{"formula": "Ni2Co3Pd", "sg": "P-6m2, No. 187", "case": "-1.5% biaxial strain in the (11-20) plane, other dimensions held", "xc": "EAM (force field)", "softest optical mode frequency at q = 0 (negative if unstable) [cm-1]": 58.87}
{"formula": "InGa2AlAs4", "sg": "P-42m, No. 111", "xc": "r2SCAN", "volume per atom [A^3/atom]": 24.2}
{"formula": "15R-SiC", "sg": "R3m", "case": "+1.6% uniaxial strain along [11-20]", "measured": "unstrained SiC (P3m1): volume 10.34 Å³/atom (diffraction)", "xc": "revPBE0", "volume per atom [A^3/atom]": 10.5}
{"formula": "Ti2Co2Ag", "sg": "Immm", "xc": "r2SCAN", "remark": "doubtful", "softest optical mode frequency at q = 0 (negative if unstable) [cm-1]": 86.79}
{"formula": "ScGa2N3", "sg": "Cmc21", "xc": "PBEsol", "computed smallest valence-to-conduction band gap at the same k-point [eV]": 2.510}
{"formula": "NaAg2BiCl6", "sg": "R3", "xc": "r2SCAN", "ΔE_f [eV per atom]": -1.14}
{"formula": "LaAgCdSb2", "sg": "P3m1, No. 156", "xc": "PBEsol", "volume per atom [A^3/atom]": 27.5}
{"formula": "CuPd", "sg": "P3m1, No. 156", "xc": "HSEsol+SOC", "average DOS within approximately ±0.2 eV of the Fermi level [states/eV per atom]": 0.400, "Fermi velocity averaged over the Fermi surface [10⁵ m/s]": 7.269}
{"formula": "AgCu2", "sg": "P6_3/mmc, No. 194", "xc": "optB88-vdW", "ΔE_f [eV per atom]": 0.13}
{"formula": "Tl3VO4", "sg": "Imm2", "xc": "LDA", "volume per atom [A^3/atom]": 18.0}
{"formula": "CdCN2", "sg": "I-42d", "case": "-1.5% biaxial strain in the (100) plane", "measured": "unstrained CdCN2 (R-3m): volume 13.10 Å³/atom (diffraction)", "xc": "PBEsol", "volume per atom [A^3/atom]": 16.6}
{"formula": "Cs4Ag2CuAuTe4", "sg": "Imm2", "xc": "r2SCAN", "directional harmonic mean hole mass ⟨1/m_h*⟩⁻¹ [m_0]": 0.091, "Voigt–Reuss–Hill shear modulus [GPa]": 15.45, "Young's modulus E in the Hill approximation [GPa]": 39.05, "Γ-point frequency of the computational cell's topmost phonon branch [cm-1]": 160.2, "Cs2AgAuTe2–Cs2AgCuTe2 mixing energy (P-6m2 endmembers as reference) [meV atom⁻¹]": -1.709, "ν (Hill average)": 0.264}
{"formula": "trirutile MgBi2O6", "case": "+3% uniaxial strain along [001], other dimensions held", "xc": "PET-OMat-S+D3(BJ) (machine-learned potential)", "remark": "without LO-TO splitting", "top zone-centre optical mode [cm-1]": 612}
{"formula": "TiSi (titanium monosilicide)", "sg": "P4/mmm, No. 123", "case": "on the lattice of TiAl", "xc": "optB88-vdW", "average DOS within approximately ±0.2 eV of the Fermi level [states/eV per atom]": 0.586}
{"formula": "In3Al4Sb7", "sg": "R3m, No. 160", "xc": "BLYP", "directional harmonic mean hole mass ⟨1/m_h*⟩⁻¹ [m_0]": 0.080}
{"formula": "Ca3SeC3", "sg": "P-6m2", "xc": "optB88-vdW", "computed smallest valence-to-conduction band gap at the same k-point [eV]": 1.983}
{"formula": "ScInAl2N4", "sg": "Cm", "xc": "r2SCAN", "directional harmonic mean hole mass ⟨1/m_h*⟩⁻¹ [m_0]": 0.665}
{"formula": "LaIr2B2C", "sg": "I4/mmm, No. 139", "xc": "r2SCAN+SOC", "volume per atom [A^3/atom]": 13.1}
{"formula": "Pb2Ag2SeTeF2", "sg": "P4mm, No. 99", "xc": "AM05", "computed band gap E_g [eV]": 1.06}
{"formula": "Mg2CdBN3", "sg": "P6_3/mmc, No. 194", "xc": "B3LYP", "computed smallest valence-to-conduction band gap at the same k-point [eV]": 1.176}
{"formula": "Ca4PBiBrCl", "sg": "P2/m", "xc": "PBEsol", "ΔE_f [eV per atom]": -1.48}
{"formula": "Ga5N2PAs2", "sg": "R3m, No. 160", "xc": "HSE06", "computed band gap E_g [eV]": 0.00}
{"formula": "LaNiSi2", "sg": "R-3m", "case": "on the lattice of SrNiSi2", "xc": "HISS", "computed band gap E_g [eV]": 0.00}
{"formula": "GaAsO4 (gallium orthoarsenate)", "sg": "C222_1, No. 20", "xc": "r2SCAN", "computed smallest valence-to-conduction band gap at the same k-point [eV]": 4.161}
{"formula": "Ir5Co", "sg": "P4/mmm", "xc": "PBEsol", "density ρ [g/cc]": 20.98, "nearest-neighbor distance averaged over all atoms [angstrom]": 2.633, "cell parameter a [angstrom]": 2.690, "c lattice constant [angstrom]": 11.15, "mean Ir-site bond distance (CN = 12) [angstrom]": 2.682}
{"formula": "RhCu5", "sg": "Cmmm", "xc": "r2SCAN", "average DOS within approximately ±0.2 eV of the Fermi level [states/eV per atom]": 0.437}
{"formula": "D022 NbAl3", "sg": "I4/mmm", "xc": "OFR2", "average DOS within approximately ±0.2 eV of the Fermi level [states/eV per atom]": 0.150, "Fermi velocity averaged over the Fermi surface [10⁵ m/s]": 2.910}
{"formula": "C6N6O3", "sg": "P6_3/m, No. 176", "xc": "r2SCAN+D3(BJ)", "electron effective mass [m_0]": 2.68}
{"formula": "MgV2O5", "sg": "Cmcm", "xc": "r2SCAN", "largest single-site spin moment (m_max) [μB]": 0.778}
{"formula": "Nb3W5", "sg": "Pmm2", "xc": "PBEsol", "bulk elastic modulus [GPa]": 263}
{"formula": "MgHfAuZn", "sg": "F-43m, No. 216", "xc": "MS-PBEl", "ΔE_f [eV per atom]": -0.45}
{"formula": "α-molybdenum diboride", "xc": "optB88-vdW", "average DOS within approximately ±0.2 eV of the Fermi level [states/eV per atom]": 0.517, "Fermi velocity averaged over the Fermi surface [10⁵ m/s]": 6.111}